We ran rev-vdW-DF2 on AsF₅ (space group I4/m, no. 87) (+1% biaxial strain in the (001) plane) (remark: doubtful) and found that its lattice constant a is 6.508 Å, its mean distance to the nearest neighbour is 1.775 Å and its shortest distance from F to its first shell of neighbours is 1.743 Å.
When Al₂As₂InP (space group Imm2, no. 44) is calculated with DFT-PBE, the lattice constant a is 4.108 Å, the lattice constant b is 12.26 Å, the lattice constant c is 5.805 Å, the density is 3.970 g/cm³, the mean distance to the nearest neighbour is 2.446 Å and the shortest distance from P to its first shell of neighbours is 2.379 Å.
When ordered Zr₀.₅Ti₀.₅O₂ (space group Cmmm, no. 65) is calculated with DFT-PBEsol, the longest distance from Zr to its first shell of neighbours is 2.104 Å.
When Al₃La₂O₉Y (space group Cmmm, no. 65) (+1% biaxial strain in the (001) plane) is calculated with MACE-MPA-0 (machine-learned potential), the energy relative to the unstrained cell is 2.453 meV/atom and the mean in-plane stress, positive in tension is 3.574 GPa.
We ran DFT-r2SCAN on NaNbO₃ (space group R3m, no. 160) (+2.4% biaxial strain in the (0001) plane, other dimensions held) and found that its mean distance to the nearest neighbour is 2.016 Å, its shortest distance from O to its first shell of neighbours is 1.886 Å and its longest distance from O to its first shell of neighbours is 2.159 Å.
When AlGa₃In₂N₆ (space group P3m1, no. 156) is calculated with PET-MAD-S 1.6 (machine-learned potential), the volume is 13 Å³/atom.
When FeSi-type RuSi (+1.5% uniaxial strain along [111]) is calculated with DFT-PBEsol, the energy relative to the unstrained cell is 2.946 meV/atom and the uniaxial stress, positive in tension is 5.103 GPa.
We ran DFT-PBEsol on Cl₃Ga₂P₃Sb₂ (space group Pmm2, no. 25) and found that its density of states within about 0.2 eV of the Fermi level is 0.302 states/eV per atom.
We ran DFT-PBE on Al₃Mn₄Nd₂ (space group Cmce, no. 64) and found that its lattice constant a is 5.680 Å, its lattice constant b is 15.98 Å and its lattice constant c is 7.329 Å.
When B₃NP₂ (space group Imm2, no. 44) (+3% biaxial strain in the (100) plane) is calculated with DFT-PBEsol (remark: doubtful), the mean electronic relative permittivity is 8.703 and the long-wavelength refractive index (mean over directions) is 2.950.
When GeIr₃Pd₃Si₂ (space group P-6, no. 174) is calculated with MACE-MPA-0 (machine-learned potential), the elastic constant C44 is 86.51 GPa, the Poisson's ratio (Hill average) is 0.357, the longitudinal speed of sound in a polycrystal is 4.848 km/s, the transverse speed of sound in a polycrystal is 2.286 km/s and the elastic Debye temperature is 314.1 K.
When nevskite (BiSe) (space group P-3m1) is calculated with r²SCAN+D3(BJ), the volume is 30 Å³/atom. As measured, BiSe (Fm-3m) has a volume of 26.87 Å³/atom (diffraction).
We ran DFT-PBE on CHf₃N₃Si (space group P4mm, no. 99) and found that its energy of formation is -1.0 eV/atom.
We ran DFT-PBE on Co₁₀LaNd (space group Pmmm, no. 47) and found that its volume is 14 Å³/atom.
When ZrN (space group P63/mmc) is calculated with DFT-r2SCAN, the density of states within about 0.2 eV of the Fermi level is 0.262 states/eV per atom.
When ordered In₀.₅Ga₀.₅P₀.₅As₀.₅ (space group Pmn2₁, no. 31) (-2% biaxial strain in the (001) plane) is calculated with DFT-PBE, the mean electron mass is 0.03 m_e.
We ran MACE-MPA-0 (machine-learned potential) on B2 MnNi (on the lattice of NiZn) (remark: without LO-TO splitting) and found that its top optical phonon is 237 cm-1.
When Ba2FeNbO6 (space group P4/mmm) (started as P4/mmm) is calculated with DFT-PBEsol (remark: not the ground state), the energy of formation is -2.6 eV/atom.
When O₂Rh (space group Fm-3m, no. 225) is calculated with DFT (LDA), the density of states within about 0.2 eV of the Fermi level is 0.472 states/eV per atom and the mean Fermi velocity is 4.486 10⁵ m/s.
When ordered InGa₀.₅Al₀.₅Se₃ (space group Cm, no. 8) is calculated with PBE0@PBE, the calculated band gap is 1.9 eV.
When ordered In₀.₅Ga₀.₅P (space group Pmn2₁, no. 31) (Pm order with 50% unlike pairs) is calculated with DFT-PBE, the energy relative to the P3m1 order is -12.51 meV/atom.
We ran PBE+U on Ga₄Gd₆Pt₁₃ (space group Im-3m, no. 229) and found that its largest spin moment on one atom is 6.910 μB.
When α-quartz SiO2 (space group P3221) (+1.2% biaxial strain in the (0001) plane) is calculated with DFT-PBE (remark: without LO-TO splitting), the top optical phonon is 1140 cm-1. Experimentally, unstrained SiO2 (P3221) has a highest zone-centre phonon of 1157 cm⁻¹ (1.5 K, infrared reflectivity fit).
When pyrite-type RuS2 (space group Pa-3) (+0.75% biaxial strain in the (001) plane) is calculated with DFT-r2SCAN, the energy relative to the unstrained cell is 2.198 meV/atom and the mean in-plane stress, positive in tension is 3.370 GPa.
We ran DFT (LDA) on a sheet of Bi2Te3 (+2.25% biaxial strain in its plane) and found that its lowest optical phonon at the zone centre (negative if imaginary) is 40.22 cm⁻¹.
We ran DFT-PBE on Li2BaI4 (space group P-42m) and found that its density is 3.328 g/cm³, its mean distance to the nearest neighbour is 2.889 Å, its lattice constant a is 6.556 Å, its lattice constant c is 7.647 Å and its mean distance from the Ba site to its 4 nearest neighbours is 3.332 Å.
We ran HSE03 on ordered MoSe₀.₅Te₁.₅ (space group P3m1, no. 156) and found that its calculated band gap is 0.5 eV.
We ran rev-vdW-DF2 on MoSe₄V (space group P-6m2, no. 187) (remark: doubtful: it includes the strain energy of another functional's geometry) and found that its energy of formation is -0.7 eV/atom.
When Ba₂O₆SeSr (space group Fm-3m, no. 225) is calculated with DFT-PBEsol (remark: without LO-TO splitting), the top optical phonon is 721 cm-1.
When vacancy-ordered double perovskite Rb2SnBr6 (space group Fm-3m) is calculated with DFT-PBE, the volume is 37 Å³/atom.
We ran DFT-PBE on GaHgRe₂ (space group P4/mmm, no. 123) and found that its density of states within about 0.2 eV of the Fermi level is 0.930 states/eV per atom and its mean Fermi velocity is 4.502 10⁵ m/s.
We ran PBE+D3 on CuLiS (space group P6₃/mmc, no. 194) (+2% biaxial strain in the (0001) plane) and found that its hole mass (harmonic mean over directions) is 0.288 m_e, its energy relative to the unstrained cell is 8.740 meV/atom and its mean in-plane stress, positive in tension is 4.607 GPa.